First-principles data

[GGA-PBEsol] cubic Cs₂MoCl₆ (No. 225): volume = 29.3 Å³ per atom [experimental value: volume = 29.58 Å³/atom (293 K, diffraction)]